First-principles data

C4H2N2O4 (space group P21/c, monoclinic), at 6 GPa / r2SCAN+D3(BJ)-ATM / computed smallest direct gap: 2.319 eV
Sn3MgN (space group Pm-3m, cubic) / PET-OMat-S (machine-learned potential) / formation energy per atom: 0.44 eV atom⁻¹
ordered Mg0.5Zn0.5In2O4 (space group Amm2, orthorhombic) / r²SCAN / optical absorption threshold at 10 per micron: 3.377 eV / R at 589 nm: 14.59 % / refractive index n (λ = 589 nm): 2.234 / k at 589 nm: 0.060 / refractive index n (λ = 193 nm): 2.275 / k at 193 nm: 0.775
Co8Zr3Sc (space group R3m, rhombohedral) / MACE-MPA-0 (machine-learned potential) / lowest optical-branch frequency at the BZ center (negative for an imaginary mode): 76.23 cm-1
MoP2 (space group C2/m, monoclinic) / MACE-MPA-0 (machine-learned potential) (remark: without LO-TO splitting) / top zone-centre optical mode: 332 cm-1
Ga3Fe4Mg (space group R-3m, rhombohedral), at 8 GPa / SevenNet-0 (machine-learned potential) / volume: 12.0 Å³ per atom
In2CN2O2 (space group P-3m1) / r²SCAN (remark: without LO-TO splitting) / top zone-centre optical mode: 2169 cm-1
Pd6CrW (space group Pmm2, orthorhombic) / GGA-PBEsol / formation energy per atom: -0.08 eV atom⁻¹
NaSmO2 (space group R-3m, rhombohedral) / MACE-MPA-0 (machine-learned potential) / volume: 18.6 Å³ per atom
NaCd2InS4 (space group Fmm2) / GGA-PBEsol / lattice parameter a: 8.516 Å / b-axis lattice constant: 8.516 Å / cell parameter along the c axis: 11.22 Å / ρ: 4.008 g/cm3 / mean nearest-neighbour distance: 2.506 Å
NbRuSi (space group P-62m), on the lattice of HfRuSi / r²SCAN / mean nearest-neighbour distance: 2.558 Å / Nb-site bond length averaged over the 11 nearest neighbours: 2.857 Å
SnIrCoMg (space group F-43m, cubic) / r²SCAN / volume: 15.3 Å³ per atom
Hf2Zr6ON (space group Fm-3m), -1% uniaxial strain along [110] / SevenNet-0 (machine-learned potential) / volume: 18.8 Å³ per atom
ScGa2AlN4 (space group Pm), +2.25% shear strain between [100] and [010] / GGA-PBEsol / elastic strain energy: 1.436 meV per atom / τ_shear: 1.720 GPa
cubic Na3SbSe4, at 1.5 GPa / GGA-PBEsol (remark: doubtful) / average high-frequency dielectric constant: 7.120 / static refractive index n(0) averaged over directions: 2.668
Ti2WTa3C6 (space group P-3m1, trigonal), under uniaxial strain of +1% in the [11-20] direction, other dimensions fixed / vdW-DF3-opt1 / DOS within ~0.4 eV of EF: 0.335 states/eV per atom / elastic strain energy: 1.858 meV per atom / uniaxial stress (tension positive): 5.652 GPa
In2CuNi (space group P-6m2, hexagonal) / RPA@r2SCAN / formation energy per atom: 0.09 eV atom⁻¹
Al3Pd5 (space group Cmmm, orthorhombic) / EAM (force field) (remark: doubtful: it relaxed to a cell whose proportions differ from the given one's by over 8%) / volume: 15.4 Å³ per atom
infinite-layer CuSrO2 / HSE12s+SOC / DOS within ~0.2 eV of EF: 0.140 states/eV per atom
A15 RhV3 / SCAN (remark: doubtful: it includes the strain energy of another functional's geometry) / formation energy per atom: -0.44 eV atom⁻¹
Al2B6N5P3 (space group P3m1, trigonal), -2% [1-100] uniaxial strain / GFN1-xTB (tight binding) / volume: 9.6 Å³ per atom
MoV4Ti (space group F-43m, cubic) / PET-OMat-S (machine-learned potential) / aggregate compressional wave velocity VP: 5.890 km/s / aggregate shear-wave velocity VS: 2.560 km/s / elastic-constant Debye temperature TD: 352.6 K
GaCoGe (space group P4/nmm, tetragonal), biaxially strained by -1.2% in the (001) plane / DFT-LDA / DOS within ~0.2 eV of EF: 0.578 states/eV per atom
GaTiCl6 (space group R-3, rhombohedral) / HSE / computed band gap: 0.00 eV
dolomite CaMgC2O6 (space group R-3) / GGA-PBEsol (remark: without LO-TO splitting) / top zone-centre optical mode: 1438 cm-1 [lab value: highest zone-centre phonon 1441 cm⁻¹ (295 K, Raman)]
PtLi2Br6 (space group Fm-3m, cubic) / DFT-LDA / computed smallest direct gap: 0.588 eV
HfS2, sheet / GGA-PBEsol / electron affinity χ: 5.21 eV
Ni2Np (space group R-3m, rhombohedral), +1.5% [0001] uniaxial strain / GGA-PBEsol / DOS within ~0.4 eV of EF: 1.944 states/eV per atom
RbBr (space group R3m, rhombohedral) / r2SCAN+D3(BJ)-ATM / volume: 40.6 Å³ per atom [lab value: RbBr (Fm-3m): volume 40.65 Å³/atom (diffraction)]
WMnMg2O6 (space group P21/c, monoclinic), FM ordering / r²SCAN / formation energy per atom: -2.54 eV atom⁻¹
ZrGeSi4N8 (space group I-4, tetragonal) / r²SCAN / computed smallest direct gap: 2.944 eV
ordered In0.25Al0.75Sb0.625As0.375 (space group P3m1, trigonal), biaxially strained by -0.5% in the (0001) plane / r²SCAN / median optical transition energy: 4.026 eV / elastic strain energy: 0.571 meV per atom / average in-plane stress (tensile positive): -0.650 GPa